Within GGA-PBEsol, the cubic SnTe2(001) surface (No. 205) (7.5 Å film) is found to have an average nearest-neighbor distance ⟨dNN⟩ of 2.799 Å, a film thickness (nucleus to nucleus) of 4.923 Å and a smallest interatomic separation of 2.753 Å.

Within MS2, HfVPd2Ni4Ge4 (I4mm) is found to have a theoretical energy band gap of 0.00 eV.

Y replacing Hf (6-fold site) in trigonal ordered HfSSe0.5Te0.5 (No. 156) (1 in 8) was studied in r²SCAN (remark: doubtful: it includes the strain energy of another functional's geometry), where its substitution energy E_sub equals -0.30 eV.

Within PET-MAD-S 1.6+D3(BJ) (machine-learned potential), orthorhombic ordered Na2Zn0.5Cd0.5S2 (No. 23) is found to have a formation enthalpy of -1.20 eV/atom.

Within RPBE, rhombohedral ordered Ga0.5Al0.5P (No. 160) is found to have a cell volume per atom of 21.6 Å³ per atom.

Within r2SCAN+D3(BJ), the α-cristobalite-like CO2(001) surface (No. 92) (8.5 Å film) is found to have an E_vac − E_VBM of 9.42 eV.

Within PW91, monoclinic LiSbSe2 (No. 11) is found to have a formation enthalpy of -0.63 eV/atom.

Within GGA-PBE, Pb replacing In (next to 6 In and 6 Ti) in hexagonal InTiZrN (No. 187) (1 in 8) is found to have an electronic density of states near the Fermi level (within about 0.4 eV) of 0.555 states/eV per atom.

Within r²SCAN, triclinic WIn5AlO12 (No. 1) (remark: doubtful) is found to have a hole effective mass (harmonic mean over directions) of 3.105 m_0.

ZrSiO4 (I41/amd) was studied in GGA-PBEsol, where its cell volume per atom equals 10.9 Å³ per atom. When ZrSiO4 (I41/amd) is measured, the volume is 10.90 Å³/atom (diffraction).

A sheet of SnSSe (C2/m) (3 layers) was studied in r2SCAN+D3(BJ), where its cleavage energy equals 0.30 J/m².

A (100) thin film of TiSi (about 10 Å thick, with C for the outermost Si) was studied in WC, where its vacuum work function equals 2.34 eV.